{"formula": "HfSSe", "sg": "R3m, rhombohedral", "case": "+1% uniaxial deformation along [1-100]", "xc": "PET-MAD-S 1.6 (machine-learned potential)", "ΔE vs. the undeformed cell [meV atom⁻¹]": 0.493, "uniaxial stress σ (positive in tension) [GPa]": 0.695}
{"formula": "GeBi2S2Te2", "sg": "I-4m2, tetragonal", "case": "under 8 GPa", "xc": "r²SCAN", "theoretical band gap [eV]": 0.00}
{"formula": "LiMnSeTe", "sg": "Cm", "case": "+3% uniaxial strain along [100]", "xc": "GGA-PBEsol", "magnetic moment per atom [μ_B/atom]": 0.00}
{"formula": "NiFe", "sg": "R-3m, rhombohedral", "xc": "DFT-LDA", "magnetic moment per atom [μ_B/atom]": 1.44, "lab value": "Fe0.5Ni0.5 (alloy, Fm-3m): saturation moment per atom = 1.65 μB (magnetisation)"}
{"formula": "cubic lithium bismuthide", "xc": "r²SCAN", "lowest q = 0 optical phonon frequency ν_opt (minus sign if imaginary) [cm-1]": 155.0}
{"formula": "ZrSn3S8", "sg": "R-3m, rhombohedral", "xc": "PW91", "E_form [eV atom⁻¹]": -0.69}
{"formula": "copper(II) oxide", "sg": "P42/mmc, tetragonal", "xc": "DFT-LDA", "remark": "without LO-TO splitting", "highest-frequency Γ mode without LO–TO splitting [cm-1]": 564, "lab value": "CuO (monoclinic (tenorite), C2/c): highest zone-centre phonon = 625 cm⁻¹ (powder, 300 K, Raman spectroscopy)"}
{"formula": "GeSb2STe3", "case": "sheet, +3% uniaxial strain in its plane, at right angles to a shortest lattice vector", "xc": "GGA-PBEsol", "remark": "doubtful", "ionization potential [eV]": 5.01}
{"formula": "Mg3FeF8", "sg": "Cmmm, orthorhombic", "case": "+5.4% shear, axes [010] and [100]", "xc": "HSE", "highest spin magnetic moment among all atomic sites [μ_B]": 3.741}
{"formula": "1T-platinum ditelluride", "xc": "rev-vdW-DF2", "remark": "without LO-TO splitting", "highest-frequency Γ mode without LO–TO splitting [cm-1]": 164}
{"formula": "LaRu2As2", "sg": "I4/mmm, tetragonal", "xc": "GGA-PBEsol", "average volume per atom [Å3/atom]": 18.3}
{"formula": "ordered In0.5Ga0.25Al0.25N", "sg": "R3m, rhombohedral", "xc": "GGA-PBEsol", "orientationally averaged effective hole mass (harmonic average) [mₑ]": 0.186}
{"formula": "Ti2Nb3CrN6", "sg": "P3m1, trigonal", "xc": "HSEsol", "theoretical band gap [eV]": 0.00}
{"formula": "ordered W0.75Mo0.25Se1.75Te0.25", "sg": "Cm, monoclinic", "case": "+3.38% shear, axes [001] and [010]", "xc": "PBE0", "theoretical direct band gap [eV]": 2.332}
{"formula": "SnGeSc2Sb2S8", "sg": "C222", "case": "+1.5% biaxial strain in the (001) plane", "xc": "GGA-PBEsol", "ΔE vs. the undeformed cell [meV atom⁻¹]": 2.868, "mean in-plane stress (negative in compression) [GPa]": 1.436}
{"formula": "HfNb2TaC4", "sg": "R3m, rhombohedral", "case": "same cell size and shape as HfNb2VC4", "xc": "LAK", "DOS within ~0.2 eV of EF [states/eV per atom]": 0.264}
{"formula": "ordered Hf0.5Ti0.5O2", "sg": "I-4m2, tetragonal", "case": "-0.75% biaxial strain parallel to (001)", "xc": "PET-MAD-S 1.6 (machine-learned potential)", "average volume per atom [Å3/atom]": 12.6}
{"formula": "WPt2S6", "case": "2D form", "xc": "r²SCAN", "theoretical band gap [eV]": 0.00}
{"formula": "copper selenophosphate", "sg": "Pmn21, orthorhombic", "case": "+0.5% biaxial strain parallel to (100)", "xc": "r²SCAN", "average volume per atom [Å3/atom]": 20.5, "lab value": "unstrained Cu3PSe4 (Pmn21): volume = 20.39 Å³/atom (diffraction)"}
{"formula": "WMoN2", "sg": "R3", "xc": "MACE-MPA-0 (machine-learned potential)", "remark": "without LO-TO splitting", "highest-frequency Γ mode without LO–TO splitting [cm-1]": 619}
{"formula": "In2NAs", "sg": "P-4m2, tetragonal", "xc": "r²SCAN", "DOS within ~0.2 eV of EF [states/eV per atom]": 0.089, "Voigt–Reuss–Hill shear modulus [GPa]": 32.33, "isotropic Young's modulus in the Voigt–Reuss–Hill (VRH) scheme [GPa]": 86.18, "elastic constant C11 [GPa]": 137.4, "elastic constant C12 [GPa]": 54.21, "elastic constant C13 [GPa]": 70.66}
{"formula": "Ag2HfWO6", "sg": "C2", "xc": "GGA-PBE", "first-shell ⟨d⟩ at the Ag site [Å]": 2.757}
{"formula": "AsSbSeTe2", "sg": "Imm2, orthorhombic", "xc": "PET-OMat-S (machine-learned potential)", "remark": "without LO-TO splitting", "highest-frequency Γ mode without LO–TO splitting [cm-1]": 174}
{"formula": "trigonal tellurium", "sg": "P3221, trigonal", "case": "+3.6% strain along [0001], no Poisson relaxation", "xc": "SevenNet-l3i5+D3(BJ) (machine-learned potential)", "remark": "doubtful: it relaxed to a cell whose proportions differ from the given one's by over 8%; without LO-TO splitting", "highest-frequency Γ mode without LO–TO splitting [cm-1]": 86, "lab value": "unstrained Te (P3221): highest zone-centre phonon = 142 cm⁻¹ (Raman)"}